Computed values

compound	space group	case	functional	remark	result	observed
CoPtSi	P63/mmc, No. 194	-	DFT-LDA	-	volume 11.9 Å³ per atom	-
Ta6FeBi2	P-62m, No. 189	-	WC	-	energy of formation 0.21 eV per atom	-
Pt2In	P63/mmc, No. 194	under 10 GPa	HSE06 hybrid DFT	-	calculated band gap 0.00 eV	-
L10 FeNi	-	-	DFT-LDA	-	calculated band gap 0.00 eV	-
KTlCdSnSe4	I222	-	revTPSS	-	volume 28.1 Å³ per atom	-
LaMnP2	R-3m, No. 166	constrained to the LaTiP2 lattice	SCAN+rVV10	-	net moment 0.87 μB per atom	-
Hf6C3N	C2	-	HSE06 hybrid DFT	-	calculated band gap 0.00 eV	-
Pb4SSe2Te	F222, No. 22	-	GGA-PBEsol	doubtful: it relaxed to a cell whose proportions differ from the given one's by over 8%	energy of formation -0.46 eV per atom	-
TaNbCo2Ag4	P-4m2	-	OFR2	-	volume 15.0 Å³ per atom	-
GdGa2Sb	P4/mmm, No. 123	-	HSE06 hybrid DFT	-	density of states within about 0.2 eV of the Fermi level 0.269 states/eV per atom; spin polarisation near the Fermi level -13.67 %; largest spin moment on one atom 6.902 μB	-
AlB2-type MoB2	-	-1% strain applied along the [1-100] axis	PET-OMAD-S (machine-learned potential)	-	energy relative to the unstrained cell 1.310 meV/atom; uniaxial stress, positive in tension -4.762 GPa	-
TiCu3Al2	P63/mmc	-	LAK	doubtful: it includes the strain energy of another functional's geometry	energy of formation -0.23 eV per atom	-
Au2GeSe3	Cmc21, No. 36	-	PET-MAD-S 1.6 (machine-learned potential)	doubtful: it relaxed to a cell whose proportions differ from the given one's by over 8%	energy of formation -0.14 eV per atom	-
C8H4As2	P21/c	at 2 GPa	HSE06+D3	-	calculated smallest direct gap 1.851 eV	-
Ru3CoAgAl4	Fmm2	+3.6% biaxial strain in the (001) plane	SOGGA11	-	spin polarisation near the Fermi level -36.13 %; largest spin moment on one atom 1.615 μB	-
Hf3TiSe8	R-3m, No. 166	constrained to the Hf3TiS8 lattice	rev-vdW-DF2	-	bulk modulus 68 GPa	-
SrPdAuAsSb	P4/nmm, No. 129	-	MS-B86bl	-	density of states within about 0.2 eV of the Fermi level 0.330 states/eV per atom	-
WTi2S2Se4	P3m1, No. 156	under biaxial strain of -3% in the (0001) plane, other dimensions fixed	rev-vdW-DF2	-	energy relative to the unstrained cell 23.50 meV/atom; mean in-plane stress, positive in tension -6.156 GPa	-
TiNbSb	P4/nmm, No. 129	-	HSE06 hybrid DFT	-	lowest optical phonon at the zone centre (negative if imaginary) 105.7 cm⁻¹	-
Hf3Pt5	Pbam, No. 55	-	HSE06 hybrid DFT	-	bulk modulus 208 GPa	-
PtPdHgIn	Pmmm, No. 47	-	SevenNet-l3i5 (machine-learned potential)	-	volume 18.1 Å³ per atom	-
bromoform (CHBr3)	P63, No. 173	under 4 GPa	HSE06+D3	-	change in volume -25.82 %	-
Mn2CrSe4	P-42m, No. 111	-	HSE06 hybrid DFT	doubtful	net moment 1.14 μB per atom	-
LaSb	P4/mmm, No. 123	-	BLYP	-	volume 33.3 Å³ per atom	LaSb (Fm-3m): volume = 34.17 Å³/atom (diffraction)
HgZnSeTe	Cc, No. 9	-	Stillinger-Weber (force field)	-	volume 28.0 Å³ per atom	-
Ni3Al5	C2/m, No. 12	ε_biax = -1.5% in the (001) plane	PET-OMat-S (machine-learned potential)	-	energy relative to the unstrained cell 2.775 meV/atom; mean in-plane stress, positive in tension -2.221 GPa	-
CaY2Au2AgIn3	Imm2, No. 44	-	HSE06 hybrid DFT	doubtful: it includes the strain energy of another functional's geometry	energy relative to the Amm2 order -3.217 meV/atom	-
TaMoN2	P-6m2, No. 187	-	GGA-PBEsol	-	volume 10.3 Å³ per atom	-
Cu5AuSn2	Amm2, No. 38	ε_biax = -2.25% in the (001) plane	LAK	-	density of states within about 0.2 eV of the Fermi level 0.242 states/eV per atom	-
NbV2Si	Ama2	-	r²SCAN+SOC	-	density of states within about 0.2 eV of the Fermi level 1.237 states/eV per atom	-
Ba3Sr3Pb2SbGe3	C2, No. 5	ε_biax = +1% in the (010) plane	SevenNet-l3i5 (machine-learned potential)	-	volume 36.1 Å³ per atom	-
C4H5N3O5	P-1, No. 2	ε_biax = -2.4% in the (001) plane	HSE06+D3(BJ)	-	mean electron mass 3.59 electron masses	-